DFT results

Task: estimate the an independent-particle absorption spectrum (r2SCAN, shifted to HSE06's gap) result for monoclinic Sr2Cu2ZrS5 (C2/m, no. 12).
Answer: calculated height of the onset of absorption above the band gap 0.26 eV, birefringence at 589 nm 0.577 and refractive index at 589 nm 2.95

Q: What does r²SCAN give for D03 TaW3?
A: The net magnetic moment is 0.00 μB/atom.

Task: estimate the r²SCAN result for rhombohedral Tl2BaO2 (R-3m, no. 166).
Answer: formation energy -1.51 eV/atom

Q: What does r²SCAN give for hexagonal BaPt (P6_3/mmc, no. 194)?
A: The formation energy is -0.89 eV/atom.

Experiment gives CoO (Fm-3m) a cohesive energy of 937 kJ/mol (heats of formation). Experiment gives CoO (rocksalt, Fm-3m) a density of 6.5 g/cm³.
Q: What does r²SCAN give for zincblende cobalt(II) oxide?
A: The density is 5.46 g/cm³, the energy above competing phases is 75 meV/atom and the cohesive energy is 4.90 eV/atom.

Q: What does Boltzmann transport with scattering in proportion to the density of states (r2SCAN's bands fitted to HSE06's, with spin-orbit coupling) give for monoclinic BiS2 (bismuth disulfide) (C2/m, no. 12) (temperature: 600, bands: hse06, doping: 19)?
A: The Seebeck coefficient with 10¹⁹ electrons per cm³ at 600 K, with scattering in proportion to the density of states is -243 μV/K and the Seebeck coefficient with 10¹⁹ holes per cm³ at 600 K, with scattering in proportion to the density of states is 343 μV/K.

Experiment gives ScPd (Pm-3m) a formation enthalpy of -178 kJ/mol (give or take 0.023, by direct synthesis calorimetry).
Q: What does r2SCAN+rVV10 give for ScPd (Pm-3m)?
A: The formation energy is -0.90 eV/atom.

Q: What does r2SCAN+rVV10 give for RaTaSe3 (P63/mmc)?
A: The bulk modulus is 51 GPa.